NpB6O12 [P1] by HSE06 → calculated band gap 3.69 eV
Zr2TiVN4 [R-3m] by r2SCAN → maximum local magnetic moment 1.63 Bohr magnetons, magnetization 0.00 T, modulus of the electron spin polarization P(EF) 0.00 %, energy by which FM order is favored over the best competing order -222.8 meV per magnetic atom
Cu5Al25TeS39 [P1] by derived from HSE06, and from the study of doping limits (r2SCAN+rVV10, against HSE06's band edges) → energy difference between the n-type and p-type doping limits 1.04 eV
Sn7TiPaCr8As7O48 [C2] by r2SCAN+U → shear modulus G 114 GPa, tensile modulus 291 GPa
AlPdMg [Pnma] by r2SCAN → D_calc 5.25 g/cm^3, energy above the convex hull of competing phases 24 meV atom⁻¹, energy of cohesion 3.78 eV/atom, total DOS at the Fermi energy 0.32 per eV per atom
TiHf2O6 [P21/c] by derived from HSE06, and from the study of self-trapping (r2SCAN, with the carrier's self-interaction removed), with any spin-orbit correction → calculated band gap (including any spin-orbit correction) minus the self-trapped electron level depth 3.71 eV
Ga2Ni4CuSr4NaTe4O24 [P-1] by r2SCAN+U → atomic volume 13.4 A^3/atom
Ba24RhSb5I30 [C2/m] by HSEsol → calculated band gap in the presence of spin-orbit coupling 1.83 eV, D_calc 4.43 g/cm^3, energy above the convex hull of competing phases 28 meV atom⁻¹
Li3MnScTiO6 [C2] by r2SCAN+U → atomic volume 9.8 A^3/atom
BiAl(BO3)2 [R-3] by G0W0 with spin-orbit coupling → calculated band gap 5.28 eV
Be2CuIr (100) surface [Fm-3m] by r2SCAN → E_surf 2.21 J m⁻²
danburite (CaSi2B2O8) by r2SCAN → energy gain upon hole self-trapping 1.09 eV, hole polaron level above the VBM 2.52 eV
PtZn15Te16 [I-42m] by r2SCAN+rVV10 → ΔEf -0.47 eV/atom
scheelite-type lutetium orthoarsenate by r2SCAN → atomic volume 11.2 A^3/atom; vs measured: LuAsO4 (I41/amd): volume 12.53 Å³/atom (diffraction)
Y4KGe5 [Cmcm] by r2SCAN → net magnetization 0.00 μB/atom
CuLi3Rb4Se2S2 (001) surface [P-4m2] by r2SCAN+rVV10 → E_vac − E_VBM (semilocal DFT) 1.69 eV, depth of the conduction band minimum below the vacuum level in semilocal DFT -0.26 eV